How well do first-principles methods describe Na2Ca2(CO3)3 (Amm2)?

### Band gap
| source | value | notes |
|---|---|---|
| measured | 6.05 eV | optical gap, powder, UV cutoff edge in diffuse reflectance |
| PBE0 | 7.35 eV | calculated |
| r2SCAN+rVV10 | 5.32 eV | calculated |
| DFT-r2SCAN | 5.44 eV | calculated |
| DFT-HSE06 | 6.66 eV | calculated |
| DD-r2SCANH | 9.13 eV | calculated |
| G0W0 from r2SCAN | 8.22 eV | calculated |
| DFT-PBE | 4.80 eV | calculated |
| an optimally tuned hybrid | 8.83 eV | calculated |

### Highest zone-center phonon (calculated without LO-TO splitting)
| source | value | notes |
|---|---|---|
| measured | 1513 cm⁻¹ | 295 K, Raman spectroscopy |
| DFT-r2SCAN | 1529 cm⁻¹ | calculated |

### Density
| source | value | notes |
|---|---|---|
| measured | 2.61 g/cm³ | shortite, 298 K, X-ray |
| measured | 2.605 g/cm³ | shortite, calculated from X-ray cell |
| measured | 2.6 g/cm³ | shortite, printed as specific gravity |
| measured | 2.629 g/cm³ | shortite, 293 K |
| r2SCAN+rVV10 | 2.69 g/cm³ | calculated |
| DFT-PBE | 2.53 g/cm³ | calculated |
| PBE0 | 2.61 g/cm³ | calculated |
| DFT-HSE06 | 2.6 g/cm³ | calculated |
| DFT-r2SCAN | 2.64 g/cm³ | calculated |

### Bulk modulus
| source | value | notes |
|---|---|---|
| measured | 56.6 GPa | single crystal, single-crystal X-ray diffraction to 14 GPa |
| DFT-r2SCAN | 68 GPa | calculated |
| r2SCAN+rVV10 | 72 GPa | calculated |

### Volume
| source | value | notes |
|---|---|---|
| measured | 12.26 Å³/atom | 293 K, diffraction |
| PBE0 | 12.19 Å³/atom | calculated |
| DFT-r2SCAN | 12.03 Å³/atom | calculated |
| DFT-HSE06 | 12.22 Å³/atom | calculated |
| DFT-PBE | 12.56 Å³/atom | calculated |
| r2SCAN+rVV10 | 11.81 Å³/atom | calculated |